Q: What does PBEsol give for the (110) surface plane of tetrataenite (NiFe) (5.3 Å thick film)?
A: The electron work function is 4.76 eV.

Q: What does PW91 give for the (11-20) surface plane of lanthanum scandium germanide La3ScGe3 in P-6m2 (11.7 Å thick film)?
A: The electron work function is 3.10 eV.

Task: estimate the r2SCAN result for a thin film exposing the (100) face of NaGa4 intermetallic (around 8 angstroms thick, outermost gallium swapped out for indium).
Answer: electron work function 3.90 eV

Q: What does PBEsol give for the (010) surface plane of platinum nickel silicide PtNiSi2 in Pmc21 (11.6 Å thick film)?
A: The electron work function is 4.75 eV.

Q: What does PBE give for a thin film exposing the (101) face of Al2Cu intermetallic (around 8 angstroms thick, outermost copper swapped out for ruthenium)?
A: The electron work function is 4.63 eV.

Task: estimate the PBEsol result for a sheet of HfSeTe.
Answer: electron work function 4.80 eV

Task: estimate the r2SCAN result for the (100) surface plane of titanium nickel silicide TiNiSi2 in Pmn21 (3.8 Å thick film).
Answer: electron work function 4.58 eV

Q: What does PBE give for a sheet of WReS4?
A: The electron work function is 4.30 eV.

Task: estimate the r2SCAN result for the (11-20) surface plane of zinc aluminum carbide ZnAl3C3 in R3m (8.4 Å thick film).
Answer: electron work function 4.95 eV

Q: What does PBEsol give for the (001) surface of FeB-type TiSi in Pnma (7.4 Å film)?
A: The electron work function is 4.12 eV.

Task: estimate the PBE result for the (11-20) surface plane of nickel zinc indium antimonide NiZnInSb in P3m1 (4.2 Å thick film).
Answer: electron work function 4.33 eV

Task: estimate the PBEsol result for the anatase IrO2 (110) surface in I41/amd (8.2 Å thick film).
Answer: electron work function 6.16 eV

Task: estimate the PBE result for the (100) surface of CuAs2 in Pnnm (11.9 Å film).
Answer: electron work function 4.34 eV

Task: estimate the PBE+D3(BJ) result for a sheet of MoSeTe in P21/m (1 layer).
Answer: electron work function 4.61 eV

Task: estimate the PBEsol result for the (100) surface plane of strontium silver arsenide SrAg2As2 in P4/nmm (8.8 Å thick film).
Answer: electron work function 4.13 eV

Task: estimate the PBEsol result for the (010) surface plane of strontium silicide Sr2Si in Pnma (5.1 Å thick film).
Answer: electron work function 2.19 eV

Task: estimate the r2SCAN result for the (100) surface plane of copper thallium selenide Cu2TlSe2 in I4/mmm (5.7 Å thick film).
Answer: electron work function 5.29 eV

Q: What does PBE give for a thin film exposing the (100) face of ordered PtGe0.5Si0.5 (roughly 7 angstroms thick, using the ordered phase's crystallographic axes, outermost germanium atoms replaced by titanium)?
A: The electron work function is 4.28 eV.

Q: What does PBE give for the (001) surface plane of rhenium phosphide ReP3 in Pnma (12.9 Å thick film)?
A: The electron work function is 4.81 eV.

Q: What does r2SCAN give for the (110) surface of YHg in Pm-3m (7.8 Å film)?
A: The electron work function is 3.74 eV.

Task: estimate the PBEsol result for an indium-for-tungsten substitution (InW) in a sheet of tungsten telluride WTe2 (14.3% In-doped).
Answer: electron work function 4.79 eV

Task: estimate the PBEsol result for the (0001) surface plane of CrSn2 intermetallic in P6222 (5.0 Å thick film).
Answer: electron work function 4.16 eV

Task: estimate the PBE+D4 result for neutral bismuth on the selenium site (BiSe) (site 6 of 6) in a sheet of Bi3 Sb1 Se6 (20-site supercell) (remark: doubtful).
Answer: electron work function 5.28 eV

Measurements on Co (hcp, P63/mmc) find a work function of 5.1 eV ((0001) face, 300 K, photoemission).
Q: What does r2SCAN give for the dhcp Co (0001) surface (13.9 Å thick film)?
A: The electron work function is 4.97 eV.